First-principles data

According to DFT (r2SCAN), orthorhombic ordered MgTe0.5S0.25Se0.25 (space group Pmm2) has a mean electronic relative permittivity of 4.573 and a long-wavelength refractive index (mean over directions) of 2.139.

According to MACE-MPA-0+D3(BJ) (machine-learned potential), In2Al3P5 (space group I-4m2) (at 1 GPa) has a volume of 22 Å³/atom.

According to DFT (LDA), cubic ordered Mg0.75Cd0.25Se (space group P-43m) has an energy of mixing from MgSe and CdSe in the F-43m structure of 0.722 meV/atom.

According to mBEEF, Cr4N (space group Cmmm) has a volume of 10 Å³/atom.

According to DFT-PBEsol, rhombohedral Al7As4Sb3 (space group R3m) has a theoretical band gap of 0.5 eV. Measurements on Al7As4Sb3 (alloy, F-43m) find a band gap of 1.64 eV (film, photocurrent spectrum).

At the SCAN+rVV10 level, rhombohedral ordered Mg0.5Hg0.5S (space group R-3m) shows a hole mass (harmonic mean over directions) of 1.028 m_e.

At the GAM level, trigonal InGa5P3Sb3 (space group P3m1) (-3% equibiaxial strain in (11-20)) shows a theoretical band gap of 0.0 eV.

At the hybrid DFT (HSE06) level, tetragonal Co2RhAl3 (space group P4/mmm) (remark: without LO-TO splitting) shows a top optical phonon of 406 cm-1.

According to MACE-MPA-0 (machine-learned potential), antiperovskite Mn3AgN (space group Pm-3m) (remark: not the ground state) has a volume of 12 Å³/atom. Experimentally, Mn3AgN (Pm-3m) has a volume of 12.99 Å³/atom (diffraction).

According to DFT (r2SCAN), tetragonal Ti4PdHg (space group P4/mmm) has a theoretical band gap of 0.0 eV.

At the DFT-PBEsol level, trigonal ordered Sc0.25In0.375Ga0.375N (space group P3m1) shows an energy of formation of -0.6 eV/atom.

According to DFT-PBEsol, monoclinic Nb2Ti2CN (space group Pm) (in the Hf2Ti2CN lattice) has a density of states within about 0.2 eV of the Fermi level of 0.507 states/eV per atom, a Drude plasma energy (mean over directions) of 3.193 eV and a resistivity times mean free path, ρλ (mean over directions) of 16.73 10⁻¹⁶ Ω m².

According to DFT-PBEsol, triclinic LaTeO3F (space group P-1) (+0.5% strain applied along the [100] axis) has a lowest optical phonon at the zone centre (negative if imaginary) of 35.38 cm⁻¹, a mean electronic relative permittivity of 3.323 and a long-wavelength refractive index (mean over directions) of 1.823.

According to OFR2, Ti2W3 (space group R-3m) has a density of states within about 0.2 eV of the Fermi level of 1.135 states/eV per atom.

According to DFT (r2SCAN), hexagonal Sc3RuGa3Ge2 (space group P-62m) has a phonon-limited resistivity at 300 K of 54 μΩ cm.

At the GW (G0W0@PBE) level, RbNaS (space group P4/nmm) shows a theoretical band gap of 4.1 eV.

According to DFT-PBEsol, orthorhombic ordered Ga0.6Al0.4As0.2Sb0.8 (space group Imm2) has an energy of formation of -0.2 eV/atom.

At the vdW-DF3-opt2 level, Ge3Ga3Sb3Se2S (space group P31m) shows an energy of mixing from GeGaSbSe and GeGaSbS in the P3m1 structure of -1.279 meV/atom.

According to rVV10, hexagonal ordered VSe1.5Te0.5 (space group P-6m2) (in the Mo2Se3Te lattice) has a mean distance to the nearest neighbour of 2.581 Å and a mean distance from the V site to its 6 nearest neighbours of 2.581 Å.

According to DFT (r2SCAN), tetragonal ordered Sn0.5Ge0.5InN2 (space group I-42m) has an energy of formation of 0.1 eV/atom.

According to DFT (r2SCAN), Sr2ZrAlO6 (space group Fm-3m) (on the lattice of Sr2TiAlO6) has a mean distance to the nearest neighbour of 2.028 Å and a mean distance from the Zr site to its 6 nearest neighbours of 2.021 Å.

At the r²SCAN-L level, tetragonal Hf2CO (space group P4/mmm) shows a volume of 12 Å³/atom.

According to BLYP+D3(BJ), trigonal HgO (space group P3221) has a theoretical smallest direct gap of 1.379 eV.

At the DFT-PBEsol level, Cd4SnSiO8 (space group F-43m) shows a Poisson's ratio (Hill average) of 0.382, a longitudinal speed of sound in a polycrystal of 5.450 km/s, a transverse speed of sound in a polycrystal of 2.386 km/s and an elastic Debye temperature of 343.3 K.